## B2 RbI
r2SCAN meta-GGA results
hole mass (harmonic mean over directions): 0.930 m_e
melting point: 620.0 K
experiment: RbI (Fm-3m): melting point 920 K (evaluated literature value)

## VIrSi (F-43m)
rSCAN results
remark: doubtful
hole mass (harmonic mean over directions): 0.856 m_e

## ordered Hf0.5Zr0.5O2 (Pban)
DFT-LDA results
remark: doubtful
hole mass (harmonic mean over directions): 1.758 m_e

## Cs2Ca2Cl5Br (Cmmm)
DFT-LDA results
remark: doubtful
hole mass (harmonic mean over directions): 1.652 m_e

## SrPbTiSnO6 (P4mm), constrained to the BaSrTiSnO6 lattice
DFT (PBE) results
remark: doubtful
hole mass (harmonic mean over directions): 1.488 m_e

## Zn7SSe6 (Imm2)
DFT (PBEsol) results
hole mass (harmonic mean over directions): 0.243 m_e

## In3GaAlP5 (Imm2), +1.8% shear strain between [100] and [010]
DFT (PBEsol) results
hole mass (harmonic mean over directions): 0.192 m_e
energy relative to the unstrained cell: 0.600 meV/atom
shear stress: 0.458 GPa

## YSc2InN4 (Pmmm), +3% biaxial strain in the (100) plane, other dimensions held
DFT (PBEsol) results
hole mass (harmonic mean over directions): 0.564 m_e
energy relative to the unstrained cell: 29.18 meV/atom
mean in-plane stress, positive in tension: 12.07 GPa

## tetragonal BaTiO3 (P4mm), -0.8% uniaxial strain along [001]
r2SCAN meta-GGA results
remark: doubtful
hole mass (harmonic mean over directions): 1.264 m_e

## HfGeO4 (P-4m2)
DFT (PBE) results
remark: doubtful
hole mass (harmonic mean over directions): 1.583 m_e

## PbGe4STe4 (R3m)
rVV10 results
hole mass (harmonic mean over directions): 0.337 m_e

## RuFe3C4 (R3), under biaxial strain of -2.25% in the (11-20) plane
DFT (PBE) results
remark: doubtful: the gap is so narrow that the bands may be inverted
hole mass (harmonic mean over directions): 2.293 m_e